Computed values

According to DFT-PBEsol, SrCa₅P₃At₃ (space group #8) (at 6 GPa) has a static relative permittivity of 11.5.

At the DFT-PBEsol level, hexagonal perovskite Ba₅Ta₄O₁₅ shows a static relative permittivity of 39.9. Measurements on it find a static permittivity of 28 (powder, microwave resonator).

According to DFT-PBEsol, Cs₂BiOF₅ (space group #107) has a static relative permittivity of 7.0.

According to DFT-PBEsol, Mg4Cd2TeSe5 (space group P1) (-2% uniaxial strain along [001]) has a static relative permittivity of 8.4.

At the DFT-PBEsol level, ordered Ga₁.₅In₀.₅S₃ (space group #146) (remark: doubtful) shows a static relative permittivity of 25.0.

According to DFT-r2SCAN, SrPb₅Te₆ (space group #12) (at 3 GPa) has a static relative permittivity of 75.7.

According to DFT-r2SCAN, OsSi4Sb4 (space group P1) (remark: doubtful) has a static relative permittivity of 20.9.

At the DFT-PBEsol level, MgLaCuP₂ (space group #156) (remark: doubtful) shows a static relative permittivity of 21.9.